cubic ReN2 (Fd-3m) was studied in DFT-r2SCAN, where its volume equals 24.6 Å³/atom.

Within DFT-r2SCAN, orthorhombic MgSiO3 (Pnma) is found to have a volume of 8.6 Å³/atom. In the lab, MgSiO3 (Pnma) shows a volume of 8.13 Å³/atom (diffraction).

Within DFT-PBEsol, BaIn (Cmcm) is found to have a volume of 38.1 Å³/atom.

Within DFT-r2SCAN, monoclinic BaGeO2(SO4) (P21) is found to have a volume of 14.8 Å³/atom.

orthorhombic Zn3RuO5 (Pnma) was studied in DFT-r2SCAN, where its volume equals 11.6 Å³/atom.

Within r2SCAN+rVV10, monoclinic ordered Rb2Ge1.5Si0.5Te3 (P21) is found to have a volume of 37.0 Å³/atom.

In2AlO4 (P2/m) was studied in DFT-r2SCAN, where its volume equals 12.3 Å³/atom.

Within DFT-r2SCAN, AuAlTeO6 (P2/m) (no spin) is found to have a volume of 12.8 Å³/atom.

tetragonal Mn5GeB2 (I4/mcm) was studied in DFT-r2SCAN, where its volume equals 10.7 Å³/atom.

CuFeCr4S8 (F-43m) was studied in DFT-r2SCAN, where its volume equals 17.4 Å³/atom. Experimentally, CuFeCr4S8 (F-43m) has a volume of 17.36 Å³/atom (diffraction).

sodalite-type LaB3C3 was studied in DFT-r2SCAN, where its volume equals 8.5 Å³/atom.

CdGa2SnP4 (I-4) was studied in DFT-r2SCAN, where its volume equals 22.7 Å³/atom.

orthorhombic ScMoFeRu3Ga2 (Cmme) was studied in DFT-PBEsol, where its volume equals 13.9 Å³/atom.

trigonal MgPdCu (P3) was studied in DFT-r2SCAN, where its volume equals 14.3 Å³/atom.

Within DFT-r2SCAN, monoclinic Ga4O5 (Pc) is found to have a volume of 11.8 Å³/atom.

Within r2SCAN+rVV10, tetragonal BiGaTiS5 (P4mm) is found to have a volume of 25.1 Å³/atom.